At the GGA-PBEsol level, Pt4Sn [P4/m] shows an atomic volume of 16 Å³ per atom.

According to r²SCAN+rVV10, RaAc5Sb2Te4 [P4/mmm] has a net magnetization of 0.0 μ_B/atom.

At the r²SCAN+rVV10 level, NaGeB3 [Cmcm] shows an enthalpy of formation of -0.1 eV atom⁻¹.

According to HSE06, Ga2Al5IrO12 [P-1] has a minimum vertical separation between the two lowest conduction bands near the CBM (HSE06, up to 5 eV) of 0.49 eV.

At the HSE06 level, Ni7Cu4Zn [P6_3] shows a theoretical bandgap of 0.0 eV.

According to r²SCAN+rVV10, the (10-14) surface of CaSn(BO3)2 [R-3] has a surface energy γ of 1.1 J/m².

At the r²SCAN level, the (0001) face of Li3Ta8Co8Ga3Sn5 [R3m] (ISPIN = 1) (remark: may be polar) shows a surface energy γ of 2.0 J/m².

According to r²SCAN, La4Ni3Ir [P-3m1] has a Wulff shape elongation of 1, an ECS flatness of 2.98, a Wulff area fraction of the main facet family of 60 %, a surface energy weighted by Wulff facet area fractions of 0.60 J/m², a formation energy of a 5 nm nanoparticle of -0.245 eV atom⁻¹ and a degree of sphericity of the equilibrium crystal habit of 0.75.

According to r²SCAN, Ba3Rh4Zn4 [I-43m] has an average formation energy E_f for a vacancy set of 1.60 eV.

According to r²SCAN, ScAl(BO3)2 [P2/c] has an atomic volume of 9 Å³ per atom.

According to rev-vdW-DF2, AlS [R3m] has a crystal density of 2.25 g cm⁻³ and an energy above the lowest-energy combination of other phases of 21 meV atom⁻¹.

At the r²SCAN level, Ba3Si4Se [I4/mcm] shows an atomic volume of 31 Å³ per atom.

At the HSE06 level, ZnIn2S4 [I-4] shows a theoretical smallest valence-to-conduction band separation at the same k-point of 2.66 eV and a bandgap calculated with spin–orbit coupling (SOC) of 2.63 eV. As measured, ZnIn2S4 (hexagonal, P63mc) has an optical gap of 2.44 eV (powder, hydrothermal flower-like particles about 1 um across, approximate value, UV-vis diffuse reflectance). As measured, ZnIn2S4 (phase not stated) has a band gap of 2.99 eV (single crystal, 91 K).

According to r²SCAN, Ta3Si4N9 [P-6m2] has a crystal density of 7.53 g cm⁻³, an energy above the lowest-energy combination of other phases of 90 meV atom⁻¹, a cohesive energy of 6.56 eV atom⁻¹ and a total DOS at the Fermi energy of 0.13 per eV per atom.

According to r²SCAN, MgBeSc2O5 [Pbam] has a bulk elastic modulus of 168 GPa.

According to r²SCAN+U, SrVSi2O6 [C2/c] has a bulk elastic modulus of 123 GPa.

According to r²SCAN, the (10-10) face of Ba3InRu2O9 [P6_3/mmc] (remark: may be polar) has a surface energy γ of 1.4 J/m².

According to r²SCAN, Li2MgGe [Fm-3m] has a net magnetization of 0.0 μ_B/atom.

At the r²SCAN+rVV10 level, Bi3SbS6 [P21/m] shows a theoretical bandgap of 1.2 eV.

At the r²SCAN+D4 level, Ra2P [P-3m1] shows a theoretical bandgap of 0.0 eV.

According to r²SCAN+rVV10, Nb2PdS6 [C2/m] has a crystal density of 4.46 g cm⁻³, an energy above the lowest-energy combination of other phases of 11 meV atom⁻¹, a cohesive energy of 5.01 eV atom⁻¹ and a total DOS at the Fermi energy of 0.13 per eV per atom.

At the r²SCAN level, the (113) surface of HfZrFe2Ru2Si2 [P-4m2] (no spin) shows a surface energy γ of 2.5 J/m².

At the HSE06 level, Sr4GeSi3O8(OH)8 [P2] shows a theoretical bandgap of 6.5 eV.

At the r²SCAN, harmonic level, Ti4Ge3 [I-43d] shows a frequency of the lowest-lying optic mode at the Brillouin-zone centre (r²SCAN, imaginary taken as negative) of 120 1/cm, a r2SCAN wavenumber of the highest optical mode at Γ excluding the non-analytical term of 295 1/cm, a lowest r2SCAN vibrational frequency among modes that double the unit cell (negative for an imaginary mode) of 84 1/cm, a r2SCAN most negative phonon frequency (0 if no imaginary modes) of 0 1/cm, an ω_max (r2SCAN) of 297 1/cm and a ⟨ωph⟩ (r2SCAN) of 204 1/cm.

At the r²SCAN level, the (102) surface of monoclinic NbO(PO4) [P21/c] shows a surface energy γ of 1.2 J/m².

According to r²SCAN, ScAl7N8 [Cm] has a shear elastic modulus of 109 GPa and a modulus of elasticity of 276 GPa.

At the RPA, on RPBE's structures level, the (101) face of NbZnGa2 [I4/mmm] (sites: 2) shows a CO adsorption energy E_ads calculated within the random-phase approximation (RPA) of -1.35 eV.

According to r²SCAN+rVV10, AcI3 [P21/m] has a crystal density of 5.83 g cm⁻³, an energy above the lowest-energy combination of other phases of 32 meV atom⁻¹ and a cohesive energy of 3.86 eV atom⁻¹.

According to r²SCAN, against HSE06's band edges, the H(i) defect in Ba5V3O12F apatite has a depth of the donor charge transition level from the CBM of 1.86 eV, an acceptor ionization energy ΔEA from the valence band edge of 3.82 eV, a distance of the deepest charge transition level from the closer band edge of 1.86 eV and a defect formation energy of the +1 hydrogen interstitial at the valence band edge with respect to gaseous H2 of -2.08 eV.

According to r²SCAN, the (0001) surface of Ir3BeSi2 [P-3m1] has a surface energy γ of 0.1 J/m².

At the r²SCAN level, the (011) surface of LiCu5P2S8 [Pm] shows a surface energy γ of 0.3 J/m².

At the an estimate of Ce³⁺'s light (PBEsol ΔSCF and a learned potential's force constants) level, BaSr2SiO5 [I4/mcm] shows an estimated ΔE_Stokes(Ce³⁺) of 0.32 eV and a predicted full width at half maximum of each of the two Ce³⁺ emission sub-bands at 300 K of 232 meV.